Calculated properties

wurtzite MgO in P63mc, hexagonal
functional: PBE
volume: 12.2 Å³/atom
experiment: MgO (Fm-3m): volume = 9.35 Å³/atom (300 K, diffraction)

rock-salt LiCl in Fm-3m, cubic, under biaxial strain of +1% in the (001) plane
functional: r²SCAN+D3(BJ)
energy relative to the unstrained cell: 0.677 meV/atom
mean in-plane stress, positive in tension: 0.754 GPa

ZnMgO2 in P3m1, trigonal, under biaxial strain of -1.5% in the (0001) plane
functional: PBEsol
volume: 11.7 Å³/atom

InGaAl4Sb6 in P3m1, +0.8% biaxial strain in the (0001) plane
functional: PBE
energy relative to the unstrained cell: 1.201 meV/atom
mean in-plane stress, positive in tension: 0.791 GPa

BaCaYNbO6 in F-43m
functional: GW (G₀W₀@PBE)
calculated band gap: 4.42 eV

Al2WTaN4 in P3m1, trigonal
functional: PET-MAD-S 1.6 (machine-learned potential)
elastic constant C44: 93.69 GPa

cubic ScLaO3
functional: PBE
calculated smallest direct gap: 2.824 eV
experiment: ScLaO3 (Pnma): band gap = 6.0 eV (onset of optical conductivity)

SeMoS6 in P4/mmm, tetragonal, under 4 GPa pressure
functional: PBEsol
volume: 24.6 Å³/atom

zinc-blende MgTe
functional: AM05
remark: without LO-TO splitting
top optical phonon: 234 cm-1
experiment: MgTe (phase not stated): zone-centre TO phonon = 235 cm⁻¹ (300 K, Raman spectroscopy)

Ga2Y5N7 in R3m, rhombohedral
functional: LDA
remark: doubtful
hole mass (harmonic mean over directions): 5.974 m_e

GaBP2 in R3m
functional: PBEsol
hole mass (harmonic mean over directions): 0.260 m_e

Ni4CoSi10 in I4/m, tetragonal, under biaxial strain of +1% in the (001) plane
functional: PBEsol
remark: doubtful
energy relative to the unstrained cell: 1.707 meV/atom

orthorhombic MgSiN2
functional: PBE+D3(BJ)
energy of formation: -1.29 eV/atom

Zn2SeTe in Pmc21, orthorhombic
functional: MACE-MPA-0 (machine-learned potential)
energy relative to the P3m1 order: -9.827 meV/atom

NaLaTi2O6 in I-42m, +2.4% biaxial strain in the (001) plane, other dimensions held
functional: HSE06
calculated band gap: 3.38 eV

NiNaNO4 in Pnma, orthorhombic
functional: r²SCAN
largest spin moment on one atom: 1.660 μB

Pb2Pd in I4/mcm, tetragonal, under biaxial strain of +1% in the (001) plane
functional: PBE
density of states within about 0.2 eV of the Fermi level: 0.514 states/eV per atom
energy relative to the unstrained cell: 1.509 meV/atom
mean in-plane stress, positive in tension: 1.002 GPa

SnSrRb2Br6 in P21/c, monoclinic
functional: PBE
calculated smallest direct gap: 1.734 eV

Sn2AgAu in Imm2, orthorhombic
functional: LDA
density of states at the Fermi level: 0.333 states/eV per atom

cubic ZrO2 in Fm-3m, cubic
functional: HSE06
calculated smallest direct gap: 5.472 eV
experiment: ZrO2 (monoclinic, P21/c): smallest direct gap = 5.3 eV (electron energy loss spectroscopy)

Co4WMo in F-43m, cubic
functional: PET-OMat-S (machine-learned potential)
lowest optical phonon at the zone centre (negative if imaginary): -55.96 cm⁻¹

alpha-NaOH, under 3 GPa pressure
functional: SevenNet-0 (machine-learned potential)
volume: 10.2 Å³/atom
experiment: NaOH (P21/m) at ambient pressure: volume = 10.98 Å³/atom (diffraction)

AlGaLu2O6 in C2/m, monoclinic
functional: LDA
volume: 10.5 Å³/atom

GeSiO4 in Cmmm, orthorhombic
functional: PBE+D3
calculated band gap: 2.53 eV

TaWSi4 in C2/m
functional: SevenNet-l3i5 (machine-learned potential)
volume: 14.2 Å³/atom

CdK4P2 in R-3m, rhombohedral, +1.6% uniaxial deformation along [11-20]
functional: r²SCAN
volume: 36.4 Å³/atom

Heusler InAg2Li
functional: PBE
density of states within about 0.2 eV of the Fermi level: 0.288 states/eV per atom
mean Fermi velocity: 12.25 10⁵ m/s

MnTe in I-4m2, tetragonal
functional: LDA
largest spin moment on one atom: 3.990 μB
shear modulus (Hill average): 3.05 GPa
Young's modulus (Hill average): 8.97 GPa
Poisson's ratio (Hill average): 0.469
longitudinal speed of sound in a polycrystal: 3.053 km/s
transverse speed of sound in a polycrystal: 0.741 km/s
experiment: MnTe (F-43m): Young's modulus = 34 GPa (film, nanoindentation on the); MnTe (P63/mmc): ordered moment = 4.62 μB (single crystal, for Mn, 2 K, single-crystal neutron diffraction); MnTe (hexagonal, P63/mmc): longitudinal speed of sound = 3.32 km/s (306 K, in 40 kOe magnetic field), transverse speed of sound = 1.73 km/s (321 K, in 40 kOe magnetic field)

GeSi5N8 in I-4, tetragonal, under biaxial strain of +3% in the (100) plane
functional: HSE06@PBE
calculated band gap: 4.94 eV

HfWO4 in P4/mmm
functional: PET-MAD-S 1.6 (machine-learned potential)
shear modulus (Hill average): 145.5 GPa
Young's modulus (Hill average): 370.9 GPa
Poisson's ratio (Hill average): 0.275
longitudinal speed of sound in a polycrystal: 6.396 km/s
transverse speed of sound in a polycrystal: 3.564 km/s
elastic Debye temperature: 543.0 K

WMgSr2O6 in I4/m, tetragonal, under 10 GPa pressure
functional: PET-MAD-S 1.6 (machine-learned potential)
volume: 11.6 Å³/atom

ZrHfCSe in R3m, rhombohedral, under biaxial strain of -1.2% in the (0001) plane
functional: PBE
calculated band gap: 0.00 eV